Q: What does r2SCAN+rVV10 give for CuSbSe2 (Pm, monoclinic)?
A: The shear modulus is 17.7 GPa, the Young's modulus is 45.0 GPa, the Poisson ratio is 0.27, the density is 5.69 g/cm³, the hydrostatic bulk modulus is 23.7 GPa and the universal anisotropy index is 2.8.
Measurements on CuSbSe2 (Pnma) find a Young's modulus of 53 GPa.

Q: What does r2SCAN give for Sr2NdCu2NbO8 (I4/mcm, tetragonal)?
A: The shear modulus is 79.1 GPa, the Young's modulus is 201 GPa, the Poisson ratio is 0.27, the density is 6.29 g/cm³, the hydrostatic bulk modulus is 141 GPa and the universal anisotropy index is 0.34.

Task: estimate the r2SCAN result for Ca2LaCo4Ga2 (C2/m, monoclinic).
Answer: shear modulus 27.9 GPa, Young's modulus 73.5 GPa, Poisson ratio 0.32, density 5.68 g/cm³, hydrostatic bulk modulus 65.5 GPa and universal anisotropy index 1.4

Task: estimate the r2SCAN result for Ti2MnNiPt2Ga2 (P-4m2, tetragonal).
Answer: shear modulus 51.1 GPa, Young's modulus 138 GPa, Poisson ratio 0.35, density 10.8 g/cm³, hydrostatic bulk modulus 155 GPa and universal anisotropy index 1.2

Task: estimate the r2SCAN result for CoInSn (Fddd, orthorhombic).
Answer: shear modulus 50.3 GPa, Young's modulus 122 GPa, Poisson ratio 0.22, density 8.85 g/cm³, hydrostatic bulk modulus 72.0 GPa and universal anisotropy index 0.13

Task: estimate the r2SCAN result for NiRh2Al4 (R-3m, rhombohedral).
Answer: shear modulus 82.7 GPa, Young's modulus 213 GPa, Poisson ratio 0.29, density 6.25 g/cm³, hydrostatic bulk modulus 166 GPa and universal anisotropy index 0.03

Task: estimate the r2SCAN result for CaRh6Ge3Sb (P-6m2).
Answer: shear modulus 69.7 GPa, Young's modulus 185 GPa, Poisson ratio 0.32, density 9.33 g/cm³, hydrostatic bulk modulus 175 GPa and universal anisotropy index 0.14

Q: What does r2SCAN+rVV10 give for C26H24N2O6 (P-1, triclinic)?
A: The shear modulus is 4.0 GPa, the Young's modulus is 10.9 GPa, the Poisson ratio is 0.37, the density is 1.47 g/cm³, the hydrostatic bulk modulus is 13.4 GPa and the universal anisotropy index is 5.5.

Q: What does r2SCAN give for YIrAl5 (P4/mmm, tetragonal)?
A: The shear modulus is 75.9 GPa, the Young's modulus is 184 GPa, the Poisson ratio is 0.21, the density is 5.46 g/cm³, the hydrostatic bulk modulus is 107 GPa and the universal anisotropy index is 0.15.

Q: What does r2SCAN give for TiIrZn (Cmcm, orthorhombic)?
A: The shear modulus is 77.6 GPa, the Young's modulus is 204 GPa, the Poisson ratio is 0.32, the density is 11.2 g/cm³, the hydrostatic bulk modulus is 182 GPa and the universal anisotropy index is 0.35.

Q: What does r2SCAN+rVV10 give for C6H18Cl4P2Si (P2_1/c, monoclinic)?
A: The shear modulus is 6.3 GPa, the Young's modulus is 16.2 GPa, the Poisson ratio is 0.28, the density is 1.59 g/cm³, the hydrostatic bulk modulus is 11.9 GPa and the universal anisotropy index is 0.37.

Task: estimate the r2SCAN result for LaYMg2Ni8 (R3m).
Answer: shear modulus 55.1 GPa, Young's modulus 144 GPa, Poisson ratio 0.31, density 7.19 g/cm³, hydrostatic bulk modulus 125 GPa and universal anisotropy index 0.16

Task: estimate the r2SCAN result for CaNiPd2Ga4 (R-3m, rhombohedral).
Answer: shear modulus 32.4 GPa, Young's modulus 86.5 GPa, Poisson ratio 0.34, density 7.21 g/cm³, hydrostatic bulk modulus 83.4 GPa and universal anisotropy index 3.0

Q: What does r2SCAN+rVV10 give for botallackite (Cu2(OH)3Cl)?
A: The shear modulus is 24.6 GPa, the Young's modulus is 63.2 GPa, the Poisson ratio is 0.29, the density is 3.69 g/cm³, the hydrostatic bulk modulus is 47.2 GPa and the universal anisotropy index is 0.69.
Measurements on it find a density of 3.6 g/cm³ (botallackite, approximate).

Task: estimate the r2SCAN result for LaSc4Ga5 (P4/mmm, tetragonal).
Answer: shear modulus 36.3 GPa, Young's modulus 94.0 GPa, Poisson ratio 0.30, density 5.51 g/cm³, hydrostatic bulk modulus 76.5 GPa and universal anisotropy index 3.8

Task: estimate the r2SCAN result for MgPd6Te2 (P-62m, hexagonal).
Answer: shear modulus 20.1 GPa, Young's modulus 57.0 GPa, Poisson ratio 0.42, density 9.82 g/cm³, hydrostatic bulk modulus 115 GPa and universal anisotropy index 1.9